At the DFT (LDA) level, Cs2TlNiF6 (Fm-3m) (pressurized to 10 GPa) shows a theoretical band gap of 0.00 eV. At the DFT-PBEsol level, ScIn3O6 (R3) (-1% [11-20] uniaxial strain) shows a theoretical band gap of 2.27 eV. According to r2SCAN+D3(BJ), GaS (P63/mmc) (started as NiAs type) has a theoretical band gap of 0.00 eV. In the lab, GaS (phase not stated) shows a band gap of 2.53 eV (single crystal, 298 K, indirect). At the DFT (r2SCAN) level, Ti2SiN (R-3m) (+2.25% biaxial strain in the (11-20) plane, other dimensions held) shows a theoretical band gap of 0.00 eV. At the HSEsol level, cubic perovskite rubidium lead iodide shows a theoretical band gap of 1.91 eV. At the DFT-PBEsol level, Sr2TiZrS6 (P4/mmm) shows a theoretical band gap of 0.00 eV. At the DFT-PBEsol level, Al3BN4 (Cm) shows a theoretical band gap of 3.85 eV. According to PBE+D2, rutile germanium dioxide (P42/mnm) (-1.5% isotropic strain within the (001) plane) has a theoretical band gap of 1.31 eV. As measured, unstrained GeO2 (rutile, P42/mnm) has a band gap of 4.68 eV (10 K, optical absorption). At the PBE+D3(BJ) level, TaMoS4 (P-6m2) (-3.6% isotropic strain within the (0001) plane) shows a theoretical band gap of 0.00 eV. At the DFT-PBEsol level, ordered Ge0.25Si0.75C (P3m1) (-0.75% [0001] uniaxial strain) shows a theoretical band gap of 1.89 eV. At the PBE0 level, yttrium scandate (YScO3) (P63/mmc) shows a theoretical band gap of 5.69 eV. In experiments on YScO3 (amorphous), the band gap is 6.0 eV (film). According to DFT (LDA), ZrSSe (P3m1) has a theoretical band gap of 0.24 eV. Measurements on ZrSSe (alloy, P-3m1) find a band gap of 1.32 eV (optical absorption). At the HSE06@PBE level, GeSi2O6 (C2) (+2.4% [001] uniaxial strain) shows a theoretical band gap of 6.64 eV. At the hybrid DFT (HSE06) level, titanium dioxide-II (+1.6% [001] uniaxial strain) shows a theoretical band gap of 4.02 eV. Measurements on TiO2 (Pbcn) find a band gap of 3.18 eV (powder, nanostructure, valence-loss EELS and UV-VIS diffuse reflectance). According to DFT-PBEsol, beta-NbNO has a theoretical band gap of 1.56 eV. Experiment gives NbNO (P21/c) a band gap of 2.1 eV (film). According to DFT (LDA), Pb4Sn2Nb2O13 (Imm2) has a theoretical band gap of 1.39 eV.